DFT results

GdCuO₂ in R3̄m by HSE06 hybrid DFT => calculated bandgap 3.74 eV
Ca₂Fe₂P₂CN in Imma by PET-OMat-S (machine-learned potential) => enthalpy of formation -0.65 eV per atom
SrCa₂Au in P4/mmm, Ni incorporated on the Au sublattice (Ni_Au), 1 in 8 by r2SCAN meta-GGA => unit-cell parameter a 3.723 Å, lattice constant c 9.975 Å, average distance from the impurity site to the 8 nearest atoms 3.081 Å, relative variation of the volume per atom -0.845 %
W₃ReSe₈ in Imm2 by GFN1-xTB (tight binding) => N(E) within ~0.4 eV of EF 0.217 states/eV per atom
(110) HfZrAuAg surface in P4mm, 4.9 Å film by DFT (PBEsol) => work function Φ 4.23 eV
Co3Pd3HfGe4 in Pm by r2SCAN meta-GGA => mass density 10.15 g cm⁻³, ⟨dNN⟩ 2.391 Å, unit-cell parameter a 7.049 Å, cell length b 3.640 Å, lattice constant c 7.071 Å, β (conventional cell) 119.5 degrees
MgAl2O4 spinel in Fd-3m, Sr substituting for Mg, 1 in 8 by HSE06 hybrid DFT (remark: doubtful: it includes the strain energy of another functional's geometry) => ΔE_sub 2.18 eV
(110) Cs₂NaScH₆ surface in Fm3̄m, 12.5 Å film by rSCAN (remark: doubtful: it includes the strain energy of another functional's geometry) => E_surf 0.32 J/m²
Mg₃In in P6₃/mmc, Ge incorporated on the In sublattice (Ge_In), 1 in 12 by vdW-DF2 (remark: doubtful: it includes the strain energy of another functional's geometry) => ΔE_sub -0.03 eV
niobium nitride in Pm3̄m by r2SCAN meta-GGA => cell volume per atom 12.7 Å^3/atom [measured: NbN (Fm-3m): volume 10.50 Å³/atom (diffraction)]
Ta5Co in C2/m, (100) surface, 14.4 Å film by HSE06 hybrid DFT => work function Φ 4.03 eV
zinc silicate-II, C incorporated on the O sublattice (C_O), 1 in 16 by HSE06 hybrid DFT (remark: doubtful) => calculated max. energy gap near EF 2.374 eV [measured: undoped Zn2SiO4 (willemite, R-3): band gap 5.4 eV]